Calculated properties

Hf2TaC2N [Imm2] | AM05 | mean density of states in a window of roughly ±0.2 eV centred on EF: 0.272 states/eV per atom
tetragonal FeGa2IrLa [I-4m2, No. 119] | r2SCAN | theoretical band gap Eg: 0.00 eV
LiSb3O8 [C2/m] | SevenNet-0 (machine-learned potential) | G_VRH: 20.51 GPa | VRH Young's modulus: 50.17 GPa | ν_VRH: 0.223 | longitudinal wave speed cL in a polycrystal: 3.488 km s⁻¹ | vt (polycrystal): 2.084 km s⁻¹ | Debye temperature from elastic wave velocities: 280.6 K
hexagonal LaNiSn [P-62m, No. 189] | vdW-DF2 | mean density of states in a window of roughly ±0.2 eV centred on EF: 0.414 states/eV per atom
monoclinic HfS3SeSn [Pm, No. 6] | rev-vdW-DF2 | G_VRH: 18.43 GPa | VRH Young's modulus: 46.53 GPa | ν_VRH: 0.262
rhombohedral Co3Fe3Hf4Mn2 [R-3m, No. 166] | MACE-MPA-0 (machine-learned potential) | Debye temperature from elastic wave velocities: 334.0 K
V3Cr2 [I4/mmm] | HLE17 | mean density of states in a window of roughly ±0.2 eV centred on EF: 1.049 states/eV per atom
tetragonal CoGeMn2 [P4/mmm, No. 123], -1.5% (001) biaxial strain | PBEsol+DMFT | largest screened d-shell local moment in the paramagnetic phase: 2.282 μB | max. instantaneous d moment: 2.803 μB
tetragonal Pd3Pt2 [I4/mmm, No. 139] | HSE06 | mean density of states in a window of roughly ±0.2 eV centred on EF: 1.210 states/eV per atom | G_VRH: 40.02 GPa | VRH Young's modulus: 113.1 GPa | elastic stiffness coefficient c11: 290.0 GPa | elastic stiffness coefficient c12: 167.7 GPa | elastic stiffness coefficient c13: 192.3 GPa
tetragonal Cu3Ta2 [I4/mmm, No. 139] | OFR2 | E_f: 0.11 eV/atom
orthorhombic AlPt2 [Pmma, No. 51] | PBEsol | volume: 14.4 Å^3/atom
monoclinic Al2NbO8Ta [Cm, No. 8], -3% (100) biaxial strain | HSE06@PBE | theoretical smallest direct gap: 5.925 eV
monoclinic C3H6N6O5 [P21/c, No. 14], at 1.5 GPa | rVV10 | lowest optical phonon frequency at Γ (imaginary shown as negative): 42.32 cm-1
trigonal S5Se2TeZn8 [P3m1, No. 156] | PET-OMAD-S (machine-learned potential) | G_VRH: 30.47 GPa | VRH Young's modulus: 79.45 GPa | elastic stiffness coefficient c11: 110.4 GPa | elastic stiffness coefficient c12: 51.79 GPa | elastic stiffness coefficient c13: 39.02 GPa | elastic stiffness coefficient c33: 127.1 GPa
SiSn [P63mc], +3% biaxial strain in the (0001) plane, other dimensions held | PBEsol | lowest optical phonon frequency at Γ (imaginary shown as negative): 49.28 cm-1
tetragonal Br2Cl4CsIrRb [I-4m2, No. 119], +2.4% (001) biaxial strain | MACE-MPA-0 (machine-learned potential) | volume: 34.1 Å^3/atom
gray As, -2% [1-100] uniaxial strain | LDA | volume: 20.4 Å^3/atom; vs expt.: unstrained As (R-3m): volume = 21.30 Å³/atom (4 K, diffraction)
trigonal AuCo9Sn2 [P-3m1, No. 164] | MACE-MPA-0 (machine-learned potential) | lowest optical phonon frequency at Γ (imaginary shown as negative): 42.38 cm-1
triclinic Cd5S2Se2Te [P1, No. 1] | PBEsol | G_VRH: 26.32 GPa | VRH Young's modulus: 67.02 GPa | maximum zone-centre vibrational frequency of the computational cell: 246.7 cm-1 | ΔE relative to the C2/m configuration: -1.136 meV atom⁻¹ | ν_VRH: 0.273 | longitudinal wave speed cL in a polycrystal: 3.534 km s⁻¹
orthorhombic In4Se3 [Pnnm, No. 58] | HSE06 | theoretical band gap Eg: 0.75 eV; vs expt.: band gap = 0.64 eV (orthorhombic, direct)
NaAgGa2S4 [I-42m] | HSE12s | theoretical smallest direct gap: 2.521 eV
CuCdAlSe3 [Cm] | SevenNet-l3i5 (machine-learned potential) | E_f: -0.62 eV/atom
MnCoZn2 [I4/mmm], at 3 GPa | r2SCAN | magnetic moment: 1.24 μ_B/atom
tetragonal RbSiTe2 [I4/mcm, No. 140] | PBEsol | theoretical band gap Eg: 0.00 eV
trigonal Cd4HgSe6Zn [P3m1, No. 156] | SG4 | E_f: -0.47 eV/atom
rhombohedral KO3Ru [R-3, No. 148] | r2SCAN | E_f: -1.38 eV/atom
rhombohedral KSbSeTe [R3m, No. 160] | r2SCAN (remark: doubtful) | mh* (harmonic average over directions): 1.122 mₑ
orthorhombic AsGa3InSb3 [Amm2, No. 38] | r2SCAN (remark: doubtful: two programs disagree under PBEsol) | volume: 28.8 Å^3/atom
cubic Pt2ScZn [Fm-3m, No. 225] | LDA | volume: 15.1 Å^3/atom
UCuP2 [I4/mmm], +4.5% biaxial strain in the (001) plane, other dimensions held | PBEsol | mean density of states in a window of roughly ±0.2 eV centred on EF: 1.618 states/eV per atom | spin polarisation near the Fermi level: 77.12 % | highest spin magnetic moment among all atomic sites: 1.545 μB | E(ε) − E(0): 55.88 meV atom⁻¹ | half-trace of the in-plane stress tensor (compression negative): 11.08 GPa
orthorhombic In2P4SnZn [Amm2, No. 38] | vdW-DF2 (remark: doubtful: it includes the strain energy of another functional's geometry) | ΔE relative to the I-42m configuration: 21.94 meV atom⁻¹
rhombohedral O12Sc6Te [R-3, No. 148], at 4 GPa | HSE06 | unit-cell edge length a: 9.192 angstrom | cell parameter along the c axis: 8.678 angstrom | density: 4.623 g/cc | mean distance to the closest neighbouring atom: 1.982 angstrom | shortest O–X distance (X in the first shell): 1.905 angstrom | maximum first-shell bond length around oxygen: 2.215 angstrom; vs expt.: O12Sc6Te (rhombohedral, R-3) at ambient pressure: a = 9.245, c = 8.734 Å (298 K, powder XRD)